Crystal	Space group	lab value	Functional	Result
BiGaO3 (bismuth gallium oxide)	R3c	-	HSE	theoretical least direct gap 4.57 eV; density 8.89 g/cm³; energy above competing phases 74 meV/atom
hexagonal InGaO3	-	InGaO3 (β-Ga2O3 type, C2/m): band gap = 3.3 eV (approximate)	HSE	theoretical least direct gap 3.58 eV; theoretical band gap with spin-orbit coupling 3.34 eV
Hf2TiO6 (hafnium titanium oxide)	Pbcn	-	HSE	theoretical least direct gap 5.14 eV; theoretical band gap with spin-orbit coupling 5.12 eV
Ca2LaFe2GaO8	Pm	-	HSE	theoretical least direct gap 3.59 eV; density 5.14 g/cm³; energy above competing phases 23 meV/atom
rock-salt CaS	-	smallest direct gap = 5.34 eV	r2SCAN+rVV10	theoretical least direct gap 3.58 eV
PtGe2Si21O48	C2	-	HSE	theoretical least direct gap 2.14 eV
Ba3Sr4O7 (barium strontium oxide)	Immm	-	HSE	theoretical least direct gap 3.84 eV
Ba3Ti3O8 (barium titanium oxide)	Cmcm	-	HSE	theoretical least direct gap 1.43 eV; density 5.61 g/cm³; energy above competing phases 3 meV/atom